cubic perovskite RbCaF3 | HSEsol | C33: 121 GPa | C44: 20.7 GPa | C66: 20.7 GPa
zircon-type GdVO4 | RPBE | C33: 264 GPa | C44: 40.0 GPa | C66: 15.9 GPa
UO2 (Fm-3m) | PBE+D3 | C33: 382 GPa | C44: 72.2 GPa | C66: 72.2 GPa; vs experiment: C44 = 64.1 GPa (single crystal, 300 K)
CuSiO3·H2O dioptase | r2SCAN+U | C33: 177 GPa | C44: 44.0 GPa | C66: 42.8 GPa
cubic perovskite SrGeO3 | rVV10 | C33: 270 GPa | C44: 134 GPa | C66: 134 GPa
dhcp La (P63/mmc) | MS2 | C33: 52.9 GPa | C44: 14.2 GPa | C66: 15.1 GPa
wurtzite ZnO (P63mc) | optB88-vdW | C33: 210 GPa | C44: 36.2 GPa | C66: 39.7 GPa; vs experiment: C33 = 209.5 GPa (300 K), C44 = 42.5 GPa (at room temperature, on a single crystal), C66 = 40 GPa (single crystal, Brillouin scattering)
geversite (PtSb2) | rVV10 | C33: 191 GPa | C44: 39.5 GPa | C66: 39.5 GPa; vs experiment: C44 = 59 GPa (pyrite, single crystal, 298 K, ultrasonic pulse-echo)
braunite (Mn7SiO12) | PBE0 | C33: 329 GPa | C44: 82.9 GPa | C66: 59.6 GPa
γ'-MoC (P63/mmc) | B3LYP | C33: 491 GPa | C44: 68.9 GPa | C66: 196 GPa
rock salt LiCl (Fm-3m) | rev-vdW-DF2 | C33: 61.2 GPa | C44: 26.2 GPa | C66: 26.2 GPa; vs experiment: C44 = 24.6 GPa (rock-salt, single crystal, 298 K)
L12 ScAl3 | LDA | C33: 200 GPa | C44: 80.1 GPa | C66: 80.1 GPa
colquiriite-type LiSrAlF6 | r2SCAN | C33: 105 GPa | C44: 45.8 GPa | C66: 32.7 GPa
NH4Cl (P-43m) | r2SCAN+D3 | C33: 49.5 GPa | C44: 15.2 GPa | C66: 15.2 GPa
rock-salt HfN (Fm-3m) | r2SCAN | C33: 628 GPa | C44: 127 GPa | C66: 127 GPa; vs experiment: C44 = 150 GPa (295 K, neutron scattering)
AuIn2 (Fm-3m) | rev-vdW-DF2 | C33: 80.5 GPa | C44: 18.8 GPa | C66: 18.8 GPa